DFT results

Calculations on Zn2Ge2SbAs3 (C2) with HSE06 yield a ΔH<sub>f</sub> of -0.17 eV atom⁻¹.
With r2SCAN, we obtain for FeIr<sub>4</sub> (I4/m) a ΔH<sub>f</sub> of -0.08 eV atom⁻¹.
With HSE06, we obtain for OsTe<sub>2</sub>Th<sub>3</sub> (Cmcm) (without spin polarization) a ΔH<sub>f</sub> of -1.02 eV atom⁻¹.
In the lab, Bi2GeTe4 (R-3m) shows a formation enthalpy of -149.8 kJ/mol (powder, 298 K, EMF of concentration cells). With r²SCAN+rVV10, we obtain for Bi<sub>2</sub>GeTe<sub>4</sub> (R-3m) a ΔH<sub>f</sub> of -0.20 eV atom⁻¹.
With rev-vdW-DF2, we obtain for Ba<sub>2</sub>GaIr (R3m) a ΔH<sub>f</sub> of -0.41 eV atom⁻¹.
Calculations on Ag4Hg3Sn2Se9 (P1) with r²SCAN+rVV10 yield a ΔH<sub>f</sub> of -0.25 eV atom⁻¹.
Calculations on CuPd<sub>3</sub>Zr<sub>2</sub> (P4mm) with r2SCAN yield a ΔH<sub>f</sub> of -0.67 eV atom⁻¹.
When SnO2 (P42/mnm) is measured, the formation enthalpy is -582.96 kJ/mol. With HSE06, we obtain for scrutinyite-type tin(IV) oxide a ΔH<sub>f</sub> of -1.67 eV atom⁻¹.